| formula | space group | system | method | remark | result | expt. |
|---|---|---|---|---|---|---|
| tetragonal NaLiBaSnO4 | I-4, No. 82 | - | r2SCAN+D3(BJ) | - | average electronic part of the relative permittivity 3.383; n∞ (orientational average) 1.839; birefringence Δn (ne − no) 0.022 | - |
| NiAs-type beryllium selenide | - | - | DFT-PBEsol | - | incompressibility 96 GPa | BeSe (F-43m): bulk modulus = 92.2 GPa |
| monoclinic silver carbonate | - | sheared by +0.75% between the [001] and [010] axes | PET-OMat-S+D3(BJ) (machine-learned potential) | - | E_strain 0.056 meV atom⁻¹; σ_shear 0.199 GPa | - |
| trigonal Mo2Si | P-31m, No. 162 | - | DFT-PBEsol | - | mass per unit volume 7.050 g/cm^3; average nearest-neighbor distance ⟨dNN⟩ 2.400 Å; a 5.770 Å; cell length c 5.392 Å; mean bond length between the Si site and its 6 nearest neighbours 2.462 Å | - |
| tetragonal thallium indium ditelluride | I4/mcm, No. 140 | at 6 GPa | DFT-r2SCAN | - | V/N 28.8 Å³/atom | TlInTe2 (I4/mcm) at ambient pressure: volume = 32.28 Å³/atom (diffraction) |
| In3GaN3Sb | Pmm2 | - | DFT-PBEsol | without LO-TO splitting | ω_max(Γ) 577 cm⁻¹ | - |
| Ta3AlB8 | P6/mmm | - | DFT (LDA) | - | ΔEf -0.55 eV/atom | - |
| trigonal Al3As2Sb | P3m1, No. 156 | - | PET-OMat-S (machine-learned potential) | - | incompressibility 59 GPa | - |